TiSn2S2Se4 (P3m1) (-1% uniaxial strain along [11-20]) was studied in PBE+D3(BJ), where its atomic volume equals 22.9 Å^3/atom.
Within PBE, Pt₂Ru₃ (I4/mmm) is found to have an atomic volume of 14.5 Å^3/atom.
Within SevenNet-0 (machine-learned potential), HfO2 (Pca21) (+1% biaxial strain in the (001) plane) is found to have an atomic volume of 11.4 Å^3/atom. Experiment gives unstrained HfO2 (P21/c) a volume of 11.53 Å³/atom (diffraction).
In3Ga5Te3Se5 (P3m1) (+1.5% biaxial strain in the (0001) plane) was studied in PBE+D3(BJ), where its atomic volume equals 28.7 Å^3/atom.
Within PBE, ordered ZnSe₀.₅S₀.₅ (P4̄m2) ((001)-plane biaxial strain: +1%) is found to have an atomic volume of 21.9 Å^3/atom.
Within PET-OMAD-S+D3(BJ) (machine-learned potential), ordered GaSe₀.₁₂₅S₀.₈₇₅ (P3m1) (P = 2 GPa) is found to have an atomic volume of 19.7 Å^3/atom.
Within PET-OMAD-S (machine-learned potential), Ta₂O₅ (Pmmn) ((001)-plane biaxial strain: +0.5%) (remark: doubtful) is found to have an atomic volume of 13.9 Å^3/atom. Experimentally, unstrained Ta2O5 (Pmmm) has a volume of 12.73 Å³/atom (diffraction).
Within PW91, fluorite-type LaH2 (Fm-3m) is found to have an atomic volume of 15.1 Å^3/atom. As measured, it has a volume of 15.00 Å³/atom (diffraction).
Within PET-OMat-S (machine-learned potential), LuPtCu₄ (F4̄3m) is found to have an atomic volume of 14.2 Å^3/atom.
ZrTaSiGe (Pmmm) (at 12 GPa) was studied in PET-OMAD-S (machine-learned potential), where its atomic volume equals 15.8 Å^3/atom.
Within PBE, B2 CoGa (uniaxially strained by +0.8% along [111]) is found to have an atomic volume of 12.0 Å^3/atom. In the lab, unstrained CoGa (Pm-3m) shows a volume of 11.98 Å³/atom (diffraction).
WNbSi4 (P4/mmm) was studied in MACE-MPA-0 (machine-learned potential), where its atomic volume equals 14.0 Å^3/atom.
Within MACE-MPA-0 (machine-learned potential), Ga2GeSiO7 (Cm) is found to have an atomic volume of 11.4 Å^3/atom.
Within r2SCAN+rVV10, CuI (P4/nmm) (+2% uniaxial strain along [110]) is found to have an atomic volume of 26.2 Å^3/atom. In the lab, unstrained CuI (F-43m) shows a volume of 29.08 Å³/atom (diffraction).
Within PBEsol, L10 NiCu is found to have an atomic volume of 10.8 Å^3/atom.
Na₂Li₂OI₂ (I4/mmm) was studied in SevenNet-0 (machine-learned potential), where its atomic volume equals 22.8 Å^3/atom.
ordered Sn₀.₅Ge₀.₅ (R3̄m) was studied in MACE-MPA-0 (machine-learned potential), where its atomic volume equals 29.7 Å^3/atom.
Cd5SeTe4 (R3m) (-1.2% biaxial strain in the (0001) plane) was studied in PBEsol, where its atomic volume equals 32.5 Å^3/atom.
Within SevenNet-l3i5 (machine-learned potential), zinc-blende CdTe (F-43m) is found to have an atomic volume of 36.4 Å^3/atom. Experimentally, it has a volume of 34.01 Å³/atom (diffraction).
wurtzite InP (P63mc) was studied in GFN1-xTB (tight binding), where its atomic volume equals 26.7 Å^3/atom. In experiments on InP (F-43m), the volume is 25.27 Å³/atom (diffraction).
GeSi2O6 (C222) (+0.8% uniaxial strain along [001]) was studied in PBEsol, where its atomic volume equals 14.9 Å^3/atom.
Within PBE, AlSbO₄ (P3₁21) ((0001)-plane biaxial strain: -3%) is found to have an atomic volume of 15.7 Å^3/atom.
GaAlNSb (R3m) was studied in rVV10, where its atomic volume equals 19.6 Å^3/atom.
Cs₂AuInBr₆ (P4/mmm) was studied in PBEsol, where its atomic volume equals 32.7 Å^3/atom.
Within r2SCAN, RuCuAl₁₂ (Amm2) (P = 2.5 GPa) is found to have an atomic volume of 15.2 Å^3/atom.
Hf₄CN₃ (Pmmm) (uniaxially strained by +1.2% along [001]) was studied in PBE, where its atomic volume equals 12.0 Å^3/atom.
Within PBE, Y₂Zr₃Al₃ (Amm2) ((010)-plane biaxial strain: +2%) is found to have an atomic volume of 22.9 Å^3/atom.
CsPbI₃ (Pm3̄m) was studied in PBEsol, where its atomic volume equals 48.5 Å^3/atom. In the lab, CsPbI3 (Pnma) shows a volume of 44.39 Å³/atom (293 K, diffraction).
Ag (Im3̄m) was studied in PBEsol, where its atomic volume equals 16.8 Å^3/atom. Experimentally, Ag (Fm-3m) has a volume of 16.87 Å³/atom (diffraction).
CsHgAs₃O₆ (R3) was studied in MACE-MPA-0 (machine-learned potential), where its atomic volume equals 21.5 Å^3/atom.
Ba₂LaTaO₆ (R3̄) ((0001)-plane biaxial strain: +3%) was studied in SevenNet-l3i5 (machine-learned potential), where its atomic volume equals 17.2 Å^3/atom.
Within r2SCAN, rock-salt InTe (P = 4 GPa) is found to have an atomic volume of 27.9 Å^3/atom. Experiment gives InTe (Fm-3m) at ambient pressure a volume of 29.22 Å³/atom (diffraction).